Simulation summary

- TiBa2Si2O8 in P4bm: LDA volume 14.2 Å³ per atom [lab value: volume 14.54 Å³/atom (diffraction)]
- BiNbLi2O6 in R3: PBE volume 12.5 Å³ per atom
- IrPtGeSi in P21/m, -3% uniaxial strain along [010]: PBEsol volume 15.0 Å³ per atom
- SnHfTe4 in I-4, under biaxial strain of +1.2% in the (001) plane: PBE volume 41.4 Å³ per atom
- PtZrSi in Pnma: PBE volume 16.5 Å³ per atom [lab value: volume 16.17 Å³/atom (295 K, diffraction)]
- ZrVAl in Amm2: PBE volume 17.4 Å³ per atom
- ordered Hf0.25Ti0.25Zr0.5O2 in I-42m, under biaxial strain of +3% in the (100) plane: PET-OMAD-S+D3(BJ) (machine-learned potential) volume 11.1 Å³ per atom
- ordered CoGe0.125Si0.875 in Pm: PBE volume 11.9 Å³ per atom
- LiNbO2 in P63/mmc, +1% biaxial strain in the (11-20) plane: PET-OMat-S (machine-learned potential) volume 10.0 Å³ per atom [lab value: unstrained LiNbO2 (P63/mmc): volume 9.66 Å³/atom (diffraction)]
- MoW2N3 in Imm2, under biaxial strain of +1.2% in the (001) plane: r²SCAN volume 10.4 Å³ per atom
- Sc2AgCu in P4mm: PBEsol volume 18.3 Å³ per atom
- TlAlF4 in I4/mcm, +1.5% biaxial strain in the (110) plane: PET-OMat-S (machine-learned potential) volume 15.0 Å³ per atom [lab value: unstrained TlAlF4 (I4/mcm): volume 14.11 Å³/atom (diffraction)]
- Ge5SiN8 in Pm, -2% biaxial strain in the (100) plane: PET-OMAD-S (machine-learned potential) volume 11.8 Å³ per atom
- WVO5 in I4mm: r²SCAN volume 16.6 Å³ per atom
- aluminum antimonide (AlSb) in Cmcm: PET-OMAD-S (machine-learned potential) volume 22.5 Å³ per atom [lab value: AlSb (F-43m): volume 28.86 Å³/atom (diffraction)]
- SnHf3O8 in P-4m2: PBE volume 11.4 Å³ per atom